Computed values

HSEsol predicts that BaCe2ZnS5 in I4/mcm has a maximum site-projected spin moment of 0.962 Bohr magnetons. r²SCAN+D3(BJ)-ATM predicts that the AlVF5 (001) surface in Immm, orthorhombic (7.6 Å thick film) has a maximum site-projected spin moment of 2.365 Bohr magnetons. GAM gives Bi2ErO4I in P4/mmm, tetragonal a maximum site-projected spin moment of 2.629 Bohr magnetons. r²SCAN+rVV10 predicts that the (110) surface of Ag2Cu3F8 in C2/m (5.1 Å film) has a maximum site-projected spin moment of 0.763 Bohr magnetons. PBEsol predicts that VSrSi2O7 in Cmcm, orthorhombic has a maximum site-projected spin moment of 0.736 Bohr magnetons. r²SCAN+D3(BJ)-ATM gives a Ge-for-In substitution in AlInCu2Te4 in I-4, tetragonal (1 of 5 replaced) a maximum site-projected spin moment of 0.090 Bohr magnetons. r²SCAN+rVV10 predicts that the (110) surface of TaRuFeAl in F-43m (8.5 Å film) has a maximum site-projected spin moment of 2.454 Bohr magnetons. r²SCAN+D3(BJ) predicts that a neutral vanadium-on-Nb antisite (site 2 of 2) in VWNb2S8 in Pmm2, orthorhombic (calculated in a cell of 24 atoms) has a maximum site-projected spin moment of 1.341 Bohr magnetons. r2SCAN gives the NpOSe (100) surface in P4/nmm, tetragonal (5.7 Å thick film) a maximum site-projected spin moment of 3.212 Bohr magnetons. HSE12s gives CuGdS2 in P21/c, monoclinic a maximum site-projected spin moment of 7.037 Bohr magnetons. AM05 gives Hf substituting for Mg in antifluorite Mg2Ge in Fm-3m (1 in 16) a maximum site-projected spin moment of 0.000 Bohr magnetons. SCAN gives Ru3Ca2O8 in P1, triclinic a maximum site-projected spin moment of 1.513 Bohr magnetons. r2SCAN gives the Cr2ScYO8 (100) surface in I-4m2, tetragonal (6.9 Å thick film) a maximum site-projected spin moment of 0.847 Bohr magnetons. AM05 predicts that the NiBa2B2O6 (100) surface in C2/m, monoclinic (12.3 Å thick film) has a maximum site-projected spin moment of 1.585 Bohr magnetons. LDA+U predicts that CoFeAu2F12 in P-1, triclinic has a maximum site-projected spin moment of 4.147 Bohr magnetons. r2SCAN predicts that CaV2O5 in Pmmn has a maximum site-projected spin moment of 0.695 Bohr magnetons. HSE06 predicts that the Ni3Cs2S4 (110) surface in Fmmm, orthorhombic (5.0 Å thick film) has a maximum site-projected spin moment of 0.933 Bohr magnetons. HSEsol predicts that the (010) surface of MnFeS3 in P21/m (9.7 Å film) has a maximum site-projected spin moment of 3.378 Bohr magnetons. r2SCAN predicts that B2 AlFe has a maximum site-projected spin moment of 0.867 Bohr magnetons. Experimentally, it has an ordered moment of 0 μB (for Fe). PBEsol predicts that the CoV2BaO8 (10-10) surface in P-3, trigonal (4.5 Å thick film) has a maximum site-projected spin moment of 0.723 Bohr magnetons. HSE12s gives Ni2SnS3 in P-3m1, trigonal (remark: doubtful: it relaxed to a cell whose proportions differ from the given one's by over 8%) a maximum site-projected spin moment of 1.688 Bohr magnetons. HSE12 predicts that the (10-10) surface of KCrS2 in P-3m1 (6.2 Å film) has a maximum site-projected spin moment of 3.127 Bohr magnetons. r²SCAN+rVV10 predicts that a Ga-for-vanadium substitution in VNbO5 in Pnma, orthorhombic (1 of 4 replaced) has a maximum site-projected spin moment of 0.319 Bohr magnetons. PBEsol predicts that AlMn in Pm-3m, cubic has a maximum site-projected spin moment of 1.847 Bohr magnetons. In the lab, AlMn (τ, P4/mmm) shows an ordered moment of 1.94 μB (for Mn).